DFT results

Experimentally, RuAl (Pm-3m) has a volume of 13.39 Å³/atom (diffraction). B2 RuAl [Pm-3m] was studied in DFT-PBEsol, where its mean atomic volume equals 13.2 Å3/atom.
The (001) surface of FeTi2S4 [C2/m] (5.0 Å film) was studied in DFT (LDA) (remark: doubtful), where its electronic DOS in a window of about ±0.2 eV centered on the Fermi energy equals 0.693 states/eV per atom.
Within DFT-PBE, the (11-20) surface of RhCo4Ni2 [R3m] (6.4 Å film) is found to have an electronic DOS in a window of about ±0.2 eV centered on the Fermi energy of 1.299 states/eV per atom, a spin polarization near EF of -59.96 % and a maximum atom-resolved spin moment of 1.988 Bohr magnetons.
A Sn dopant on a Mo site (SnMo) (site 2 of 3) in Mo1 N2 Ta1 [P3] (1 out of 9) was studied in DFT-PBEsol, where its electronic DOS in a window of about ±0.4 eV centered on the Fermi energy equals 0.450 states/eV per atom.
The (110) surface of CoPd2Ni2 [I4mm] (3.7 Å film) was studied in EAM (force field), where its γ_surf equals 1.76 J/m^2.
Measurements on Pb3 Y1 (Pm-3m) find a volume of 28.05 Å³/atom (diffraction). Within DFT-r2SCAN, Pb3 Y1 [Pm-3m] is found to have a mean atomic volume of 28.7 Å3/atom.
A B dopant on a C site (B_C) (next to 4 Ta and 2 V) in C2 Ta1 V1 [P4/mmm] (1 out of 16) was studied in DFT-PBEsol, where its unit-cell edge length a equals 3.061 Å, its length of lattice vector c equals 4.303 Å, its average distance from the dopant site to its 6 nearest neighbors equals 2.174 Å and its volume change per atom equals 0.525 %.
Bi1 Te3 Y1 [R3m] (+0.8% biaxial strain in the (0001) plane) was studied in DFT-r2SCAN, where its theoretical largest Eg near the Fermi energy equals 1.086 eV and its theoretical energy separation between the highest filled and lowest empty states equals 1.086 eV.
In the lab, bulk C (diamond, Fd-3m) shows a band gap of 5.5 eV (298 K). The (111) surface plane of C [Fd-3m] (film thickness: 12.3 Å, termination: H) was studied in DFT-HSE06, where its theoretical VBM–CBM gap equals 3.31 eV.
A neutral C vacancy (next to 6 Mo) in WMo2C3 [P-6m2] (24-atom cell) was studied in DFT (LDA), where its electronic DOS in a window of about ±0.4 eV centered on the Fermi energy equals 0.355 states/eV per atom.
ordered In0.4Ga0.4Al0.2As [Imm2] was studied in DFT-PBEsol, where its formation energy equals -0.27 eV/atom.
ZrGe [Fm-3m] was studied in DFT-PBEsol, where its unit-cell edge length a equals 5.412 Å, its D_calc equals 6.864 g/cm^3, its mean nearest-neighbour distance equals 2.706 Å and its separation of the closest pair of atoms equals 2.706 Å.